DFT results

[r2SCAN+D3(BJ)] NbSBr2 (space group C2): cell volume per atom = 26.3 Å^3/atom
[PET-OMat-S (machine-learned potential)] SbAlF6 (space group R-3): cell volume per atom = 15.0 Å^3/atom
[DFT-PBEsol] SnGe4Si7 (space group P3m1), -1.5% biaxial strain in the (0001) plane: cell volume per atom = 21.5 Å^3/atom
[DFT-PBEsol] VMo3 (space group Fm-3m), at 5 GPa: cell volume per atom = 14.4 Å^3/atom
[DFT-PBEsol] Mg4RuAu3 (space group P4/mmm): cell volume per atom = 16.6 Å^3/atom
[DFT (r2SCAN)] Nb4GaC2P (space group P-6m2), at 3 GPa: cell volume per atom = 13.9 Å^3/atom
[DFT-PBEsol] Ti2PtNiSi2 (space group R3m), +2.4% uniaxial strain along [11-20]: cell volume per atom = 15.5 Å^3/atom
[DFT (r2SCAN)] Sc6WO12 (space group R-3), at 4.5 GPa: cell volume per atom = 11.2 Å^3/atom; vs experiment: Sc6WO12 (R-3) at ambient pressure: volume = 11.64 Å³/atom (diffraction)
[Stillinger-Weber (force field)] Hg2Zn3Te5 (space group R3m): cell volume per atom = 30.4 Å^3/atom
[DFT (r2SCAN)] Sc5PBi4 (space group Immm): cell volume per atom = 25.4 Å^3/atom
[DFT-PBEsol] Ga2SbPAs2 (space group Imm2): cell volume per atom = 25.1 Å^3/atom
[vdW-DF3-opt1] Cu3Ga (space group Pm-3m): cell volume per atom = 12.1 Å^3/atom
[MACE-MPA-0 (machine-learned potential)] Cu3Al (space group P63/mmc): cell volume per atom = 12.5 Å^3/atom
[EAM (force field)] PtNi6Au (space group P4/mmm): cell volume per atom = 11.9 Å^3/atom
[WC] Cu2HfSSe2 (space group C2/m): cell volume per atom = 19.6 Å^3/atom
[DFT (r2SCAN)] TiSiP (space group P4/nmm), +1% uniaxial strain along [110]: cell volume per atom = 14.9 Å^3/atom